First-principles data

PBE predicts that Fe3GaO6 (R3, no. 146) has a volume of 10 Å³ per atom.

PET-OMat-S+D3(BJ) (machine-learned potential) predicts that double perovskite barium yttrium niobate (-0.75% uniaxial strain along [111]) has a volume of 15 Å³ per atom. In experiments on unstrained Ba2YNbO6 (Fm-3m), the volume is 14.99 Å³/atom (diffraction).

r2SCAN+rVV10 gives TiSi (Cmmm) (-2% uniaxial strain along [001]) a volume of 14 Å³ per atom.

r²SCAN gives YAlN2 (P3m1, no. 156) a volume of 14 Å³ per atom.

PBEsol gives NbTi3Si2Ge2 (Pmmm) a volume of 15 Å³ per atom.

PBEsol predicts that B-tantalum(V) oxide (+1.2% biaxial strain in the (001) plane) has a volume of 12 Å³ per atom. When unstrained Ta2O5 (Pmmm) is measured, the volume is 12.73 Å³/atom (diffraction).

PBEsol predicts that TiYLu2O6 (R32, no. 155) has a volume of 13 Å³ per atom.

PBEsol predicts that rock-salt CsF (Fm-3m) (+3% biaxial strain in the (001) plane) has a volume of 28 Å³ per atom. When unstrained CsF (Fm-3m) is measured, the volume is 27.11 Å³/atom (diffraction).

AM05 predicts that copper magnesium tin sulfide (P-3m1, no. 164) has a volume of 22 Å³ per atom.

PBEsol gives Ti3C2Ge MAX phase a volume of 12 Å³ per atom.

PBEsol predicts that ordered Ta0.5Nb0.5As (Imm2, no. 44) has a volume of 17 Å³ per atom.

PET-OMat-S (machine-learned potential) predicts that ordered Hf0.25Zr0.75O2 (P-4m2, no. 115) (+1.5% biaxial strain in the (001) plane) has a volume of 12 Å³ per atom.

PBE+D3(BJ) gives Zn2PI (P3m1, no. 156) a volume of 25 Å³ per atom.

WC predicts that ZnGa6SiN8 (Pm, no. 6) has a volume of 11 Å³ per atom.

MACE-MPA-0 (machine-learned potential) gives CuGaCl4 (Cmmm, no. 65) a volume of 23 Å³ per atom. Experimentally, CuGaCl4 (P-42c) has a volume of 24.90 Å³/atom (288 K, diffraction).

CHGNet 0.3.0 (machine-learned potential) gives CaPb3 (Pm-3m, no. 221) a volume of 31 Å³ per atom. As measured, CaPb3 (Pm-3m) has a volume of 29.25 Å³/atom (diffraction).